Computed values

| Crystal | Symmetry | System | Method | Average volume per atom [Å³/atom] | observed |
|---|---|---|---|---|---|
| Ru2Sn3 | I-42m | - | r²SCAN | 23.3 | Ru2Sn3 (P-4c2): volume = 18.88 Å³/atom (diffraction) |
| NaNdO2 | R-3m | - | r²SCAN | 15.3 | - |
| Mg2CdS3 | Fdd2 | - | r2SCANh | 23.5 | - |
| aeschynite-type calcium metaniobate | - | - | r²SCAN | 12.4 | CaNb2O6 (Pbcn): volume = 12.41 Å³/atom (diffraction) |
| Ti15In | P-6m2 | spin-restricted | r²SCAN | 17.5 | - |
| Gd3CuO6 | P-1 | - | HSE06 | 13.4 | - |
| MnCo7 | P-6m2 | - | r²SCAN | 11.1 | - |
| antiperovskite Nd3AlC | - | - | r²SCAN | 26.6 | - |
| LuMoO4 | C2/c | - | HSE06 | 11.7 | - |
| Sr3B2S6 | C2/c | - | r2SCAN+rVV10 | 23.0 | volume = 23.05 Å³/atom (diffraction) |
| Hf3Ni5 | Cmcm | - | r²SCAN | 14.3 | - |
| Zn3Ga2Se6 | C2 | - | r2SCAN+rVV10 | 23.2 | - |